Simulation summary

trigonal GaIn5Se5Te in No. 156 / HSE06+D3(BJ) / calculated largest E_g near the Fermi energy: 0.895 eV / calculated energy gap between occupied and unoccupied states: 0.895 eV
In3Ga5P8 in Cm, Cd substituting for Ga (site 2 of 5), 1 in 15 / DFT-PBEsol / calculated largest E_g near the Fermi energy: 0.660 eV / calculated energy gap between occupied and unoccupied states: 0.000 eV
monoclinic Ag2Ga2STe3 in No. 5, neutral S_Te (site 1 of 2), calculated in a cell of 32 atoms / DFT-HSE06 / calculated largest E_g near the Fermi energy: 1.386 eV / calculated energy gap between occupied and unoccupied states: 1.386 eV
orthorhombic Li2TaNbO6 (lithium tantalum niobium oxide) in No. 25, S_O (next to 1 Nb), site fraction 1/18 / GW (G₀W₀@r²SCAN) / calculated largest E_g near the Fermi energy: 2.879 eV / calculated energy gap between occupied and unoccupied states: 2.879 eV
orthorhombic Ge3Si6Sn in No. 44, neutral O_i, calculated in a cell of 30 atoms / M06-SX / calculated largest E_g near the Fermi energy: 0.708 eV / calculated energy gap between occupied and unoccupied states: 0.708 eV
wolframite-type ScNbO4 in P2/c, Er substituting for Nb, 1 in 4 / DFT-HSE06 (remark: doubtful) / calculated largest E_g near the Fermi energy: 3.422 eV; vs lab value: undoped ScNbO4 (monoclinic wolframite-type, P2/c): band gap 4.8 eV (powder, UV-vis diffuse reflectance)
rhombohedral Ba2LaTaO6 (barium lanthanum tantalum oxide) in No. 148 / DFT-HSE06 / calculated largest E_g near the Fermi energy: 5.162 eV / calculated energy gap between occupied and unoccupied states: 5.162 eV
monoclinic Na2ScCrO4 (sodium scandium chromium oxide) in No. 10, neutral Va_O (3-fold site), calculated in a cell of 32 atoms / AK13 / calculated largest E_g near the Fermi energy: 1.315 eV / calculated energy gap between occupied and unoccupied states: 1.315 eV
monoclinic La2ZnPtO6 (lanthanum zinc platinum oxide) in No. 12 / BLYP / calculated largest E_g near the Fermi energy: 1.741 eV / calculated energy gap between occupied and unoccupied states: 1.741 eV
tetragonal CdZn3Se4 (cadmium zinc selenide) in No. 115, Sb_Se (next to 4 Zn), site fraction 1/16 / DFT-HSE06 (remark: doubtful: differences from other cells or methods may come from unequal k-meshes, smearings or other settings) / calculated largest E_g near the Fermi energy: 0.926 eV; vs lab value: CdZn3Se4 (alloy, F-43m): band gap 2.46 eV (film, 15 K, photoluminescence)
orthorhombic Ag2S2SeTe in No. 36, P_Se, site fraction 1/4 / DFT-HSE06 / calculated largest E_g near the Fermi energy: 1.378 eV / calculated energy gap between occupied and unoccupied states: 0.000 eV
triclinic BaO12Sc2Se4 in No. 2, neutral Se_i, calculated in a cell of 38 atoms / DFT-r2SCAN / calculated largest E_g near the Fermi energy: 2.647 eV / calculated energy gap between occupied and unoccupied states: 2.647 eV
orthorhombic AsCa2CdSb in No. 36, Al_Cd, site fraction 1/6 / DFT-HSE06 / calculated largest E_g near the Fermi energy: 1.030 eV / calculated energy gap between occupied and unoccupied states: 0.000 eV
wurtzite CSi, Ir_Si, 2.78% Ir-doped / DFT-r2SCAN (remark: doubtful) / calculated largest E_g near the Fermi energy: 1.035 eV; vs lab value: undoped CSi (2H, P63mc): band gap 3.33 eV (indirect)
In4AlN5 in Cm, neutral Al interstitial, 30-atom cell / r²SCAN+D3(BJ)-ATM / calculated largest E_g near the Fermi energy: 0.430 eV / calculated energy gap between occupied and unoccupied states: 0.000 eV
tetragonal InAl4P5 (indium aluminum phosphide) in No. 119 / SCAN+rVV10 / calculated largest E_g near the Fermi energy: 1.810 eV / calculated energy gap between occupied and unoccupied states: 1.810 eV
orthorhombic As2Ga2In5P5 in No. 44, neutral Va_In (site 3 of 5), calculated in a cell of 28 atoms / DFT-r2SCAN / calculated largest E_g near the Fermi energy: 0.503 eV / calculated energy gap between occupied and unoccupied states: 0.000 eV
orthorhombic intermetallic Ca2CdBi2 in No. 36 / PBE0-1/3 / calculated largest E_g near the Fermi energy: 1.418 eV / calculated energy gap between occupied and unoccupied states: 1.418 eV
rhombohedral Ca4GeN8Sn3 in No. 166 / DFT-PBEsol / calculated largest E_g near the Fermi energy: 1.415 eV / calculated energy gap between occupied and unoccupied states: 1.415 eV
CuInW2O8 in P2, neutral O vacancy (site 2 of 4), 24-atom cell / DFT-PBEsol / calculated largest E_g near the Fermi energy: 0.427 eV / calculated energy gap between occupied and unoccupied states: 0.427 eV
Pb5S2Se2Te in Cm, In substituting for Pb (next to 3 S and 3 Se), 1 in 15 / DFT-PBEsol / calculated largest E_g near the Fermi energy: 0.482 eV / calculated energy gap between occupied and unoccupied states: 0.000 eV
rhombohedral CdMgSTe in No. 160, Ag_Cd (next to 1 S and 3 Te), site fraction 1/8 / DFT-HSE06 (remark: doubtful) / calculated largest E_g near the Fermi energy: 1.013 eV / total magnetization of the cell: 0.000 Bohr magnetons / maximum local spin moment: 0.000 Bohr magnetons
CdZn2Te3 in Cm, No. 8, boron replacing zinc, substituted fraction x = 1/10 / DFT-HSE06 / calculated largest E_g near the Fermi energy: 1.591 eV / calculated energy gap between occupied and unoccupied states: 0.000 eV
monoclinic Cs2Po2Zn in No. 15 / TM / calculated largest E_g near the Fermi energy: 1.504 eV / calculated energy gap between occupied and unoccupied states: 1.504 eV